We ran G0W0 with spin-orbit coupling on O8 Pb1 Sn3 in No. 154 and found that its calculated electronic band gap is 3.0 eV. When Co1 Sc2 Si2 in No. 12 is calculated with r2SCAN meta-GGA (remark: the magnetic order is undecided), the largest atomic magnetic moment is 0.70 Bohr magnetons, the saturation magnetic polarisation J$_s$ is 0.06 T, the magnitude of the spin polarization at the Fermi level is 36 % and the energy of the lowest non-ferromagnetic order relative to the ferromagnetic state is -2 meV per magnetic atom. When Ge4 Sc5 in No. 62 (treated as non-magnetic) is calculated with r2SCAN meta-GGA, the calculated electronic band gap is 0.0 eV. We ran r2SCAN meta-GGA on quadruple perovskite TmCu3Mn4O12 in Im-3 and found that its mean atomic volume is 9 A^3/atom. We ran G0W0 with the Wannier-Mott model (from r2SCAN) on arsenopyrite (FeAsS) (remark: estimated for the indirect exciton, with the direct one at 0.96 eV, and with the binding by the Wannier-Mott model) and found that its calculated optical energy gap from BSE on top of G0W0 is 0.85 eV. When it is measured, the band gap is 0.78 eV. We ran Boltzmann transport at a constant relaxation time (r2SCAN's bands fitted to HSE06's, without spin-orbit coupling) on Ca6 F1 N1 Sn2 in No. 225 (temperature: 600, bands: hse06, doping: 19) and found that its S (n$_e$ = 10¹⁹ cm⁻³, T = 600 K, constant τ) is -254 μV/K, its electron conductivity effective mass at 600 K and a carrier concentration of 10¹⁹ cm⁻³ is 0.19 mₑ, its n-type complexity factor N$_v$*K* at 600 K and n = 10¹⁹ cm⁻³ is 2.5, its maximum n-type power factor at 600 K (τ = 10 fs) is 12.5 μW/(cm K²), its maximum n-type power factor along the best axis at 600 K (τ = 10 fs) is 12.5 μW/(cm K²) and its thermoelectric power factor (PF) anisotropy ratio, best/worst axis, with electron doping optimized for the best axis (T = 600 K) is 1.0. We ran r2SCANh on Ca1 In2 O4 in No. 14 and found that its mean atomic volume is 14 A^3/atom. We ran r2SCAN meta-GGA on O1 Sc1 Ti1 in No. 164 and found that its formation energy is -2.0 eV/atom. We ran r2SCAN meta-GGA on RbY3S4 in P63/mmc and found that its modulus of rigidity (G) is 35 GPa and its Young modulus is 89 GPa. When the (11$\bar{2}$0) facet of As1 Cd1 In1 S1 in No. 160 is calculated with r2SCAN meta-GGA, the ionization potential is 5.5 eV. We ran r2SCAN meta-GGA on N2 W1 Zn1 in No. 194 and found that its mean atomic volume is 10 A^3/atom. We ran r2SCAN+U on F3 Fe1 Na1 in No. 62 and found that its mass per unit volume is 3.72 g/cm^3 and its energy above the convex hull of competing phases is -2 meV/atom. We ran r2SCAN+rVV10 on O4 Sn3 in No. 14 and found that its Λ$_{50}$ at 300 K (phonon BTE, r2SCAN) is 83.0 nm and its r2SCAN BTE 4ph share of heat-carrying phonon scattering at T = 300 K is 5.0 %. We ran r2SCAN meta-GGA on Ba1 Mg4 Pd1 in No. 51 and found that its mean atomic volume is 26 A^3/atom. When Ag1 Tb5 Tl4 in No. 123 is calculated with r2SCAN meta-GGA (remark: 4f moments left out; the magnetic order is undecided), the largest atomic magnetic moment is 0.16 Bohr magnetons, the saturation magnetic polarisation J$_s$ is 0.01 T, the magnitude of the spin polarization at the Fermi level is 9 % and the energy of the lowest non-ferromagnetic order relative to the ferromagnetic state is 4 meV per magnetic atom. We ran r2SCAN+rVV10 with independent particles and HSE06's gap, at long wavelengths on Cd1 Ga1 P1 S1 in No. 160 and found that its independent-particle birefringence Δn in the long-wavelength limit is 0.006 and its n(0) (IPA) is 2.67. We ran r2SCAN+rVV10 on Ge1 In2 Li2 S6 in No. 9 and found that its mean atomic volume is 22 A^3/atom. Experiment gives Ge1 In2 Li2 S6 (Cc) a volume of 22.29 Å³/atom (296 K, diffraction). We ran r2SCAN meta-GGA on shandite-type Rh$_3$Tl$_2$S$_2$ and found that its mean atomic volume is 19 A^3/atom. We ran r2SCAN meta-GGA on the (10-10) surface of D024 TiPd3 in P63/mmc and found that its surface formation energy is 1.9 J/m². When Na1 O6 Sb1 Sr3 in No. 167 is calculated with HSE06 hybrid DFT, the calculated electronic band gap is 4.9 eV. We ran r2SCAN+rVV10 on the (331) facet of Mo3 Nb1 in No. 225 and found that its surface formation energy is 3.5 J/m². When Si1 Te1 in No. 36 is calculated with r2SCAN+D4, the mean atomic volume is 29 A^3/atom. We ran r2SCAN meta-GGA on PaCF in C2/m and found that its modulus of rigidity (G) is 68 GPa and its Young modulus is 173 GPa. When Fe5 Mn5 Si6 in No. 38 is calculated with r2SCAN meta-GGA, the largest atomic magnetic moment is 3.23 Bohr magnetons, the saturation magnetic polarisation J$_s$ is 1.48 T, the magnitude of the spin polarization at the Fermi level is 45 % and the energy of the lowest non-ferromagnetic order relative to the ferromagnetic state is 20 meV per magnetic atom. When Al2 Ba1 O7 Sb2 in No. 155 is calculated with HSE06 hybrid DFT (remark: without LO-TO splitting), the top zone-centre optical mode is 994 1/cm. We ran r2SCAN meta-GGA on the (221) facet of Mn3 Pt5 in No. 65 and found that its workfunction is 5.0 eV. We ran r2SCAN meta-GGA on the (110) facet of andalusite (Al$_2$SiO$_5$) and found that its ionization potential is 7.8 eV. When N1 Sn1 Y3 in No. 221 is calculated with r2SCAN meta-GGA, the calculated electronic band gap is 0.0 eV. We ran Boltzmann equation in r2SCAN+rVV10 on B1 Ca3 O3 P1 in No. 194 and found that its wave-like tunneling fraction of the lattice thermal conductivity at 300 K from the Boltzmann transport equation with r2SCAN is 8.29 %, its highest-to-lowest directional ratio of lattice thermal conductivity κ$_l$ at 300 K obtained by solving the BTE with r2SCAN force constants is 1.13, its lattice contribution to the thermal conductivity along the least conducting axis at 300 K, calculated by solving the BTE with the r²SCAN functional is 3.62 W m⁻¹ K⁻¹, its mean fractional phonon linewidth at T = 300 K from r²SCAN Boltzmann transport calculations is 2.19 % and its average lattice thermal conductivity at 300 K from the Boltzmann transport equation with r2SCAN is 3.78 W m⁻¹ K⁻¹. We ran r2SCAN, with independent particles on Na5 Pd2 Tl5 in No. 166 and found that its thin-film extinction coefficient (k) at λ = 365 nm is 2.27 and its index of refraction of the film at 365 nm is 1.38. We ran r2SCAN meta-GGA on perovskite CaFeO$_3$ in No. 62 and found that its ratio of the second-largest to the largest principal plasma energy is 0.99, its planar-surface α$_s$ is 61 %, its visible light transmission (VLT) at 200 nm film thickness is 0.00 %, its −ε$_1$/ε$_2$ at 555 nm is 0.00, its reflectance (555 nm) is 35 % and its variation of reflectance R with polarisation at 555 nm is 2 points. When the (001) facet of C4 La1 N8 Rb1 Si1 in No. 82 is calculated with r2SCAN+rVV10, the surface formation energy is 0.4 J/m².